Simulation summary

According to GW (G0W0 from r²SCAN), monoclinic AgInSeTe in Cc has a calculated least direct gap of 1.06 eV, a calculated band gap with spin-orbit coupling of 0.96 eV and a calculated least direct gap with spin-orbit coupling of 0.96 eV.
According to DFT-r2SCAN, L11 NiCu in R-3m has a Neel temperature of 160 K.
According to HSEsol, rhombohedral bismuth selenide in R3̄m has a calculated least direct gap of 0.77 eV. When Bi2Se3 (R-3m) is measured, the band gap is 0.2 eV (trigonal layered, optical measurement).
According to DFT-r2SCAN, Mg2Ir5GeB2 in P4/mbm has a least unscreened plasma energy over polarisations of 3.20 eV, a lowest plasmon of 21.81 eV and a width of hyperbolic range of 0.00 eV.
According to r²SCAN with HSE06 band edges, a Cl_O center in barium tungstate-II (Wyckoff position 4e (0.14, 0.75, 0.71), at the chemical potential limit most favorable to the defect) (remark: further charges may be stable) has a formation energy with Fermi level at valence band top (charge +1) of -2.22 eV.
According to r²SCAN+SOC, Li5VO(PO4)2 in Ibam has a magnetic anisotropy constant of 0.037 MJ/m³ and a magnetic anisotropy energy of 0.038 meV per magnetic atom.
According to r²SCAN+SOC, Cs3PbMn2Cl9 in P-3m1 has an orbital moments (spins along c, Mn) of 0.006 μB and an orbital moments (spins along a, Mn) of 0.006 μB.
According to r²SCAN+rVV10 with HSE06 band edges, an Al_Sn center in triclinic tin(IV) iodate in P1̄ (in equilibrium with the competing phases the host would decompose into) has a formation energy with Fermi level in mid gap of 0.26 eV.
At the r²SCAN with HSE06 band edges level, a Baᵢ center in hexagonal barium titanate in P6₃/mmc (under the most favorable growth conditions for the defect) (remark: The perfect crystal gains by a distortion that a defect or a carrier set off in another calculation, so it is probably unstable at 0 K, and these numbers are for the undistorted form) shows a formation energy with Fermi level in mid gap of 3.89 eV.
At the DFT-r2SCAN level, 193Ir Mössbauer spectroscopy of monoclinic As₄Ir₂Sr₃ in C2/m shows a quadrupole splitting (Ir) of 1.20 mm/s, a field gradient Vzz (Ir) of 7.60 ×10²¹ V/m² and a field gradient's asymmetry (Ir) of 0.37.
At the r²SCAN with HSE06 band edges level, Br on O's site in Ba2(BO3)Br in P-3m1 (in the growth that favours it most) shows a formation energy with Fermi level in mid gap of 1.68 eV.
At the DFT-r2SCAN level, the 193Ir Mössbauer spectrum of MnIrPt6 in C2/m shows a quadrupole splitting (Ir) of -0.48 mm/s, a field gradient Vzz (Ir) of -2.95 ×10²¹ V/m² and a field gradient's asymmetry (Ir) of 0.53.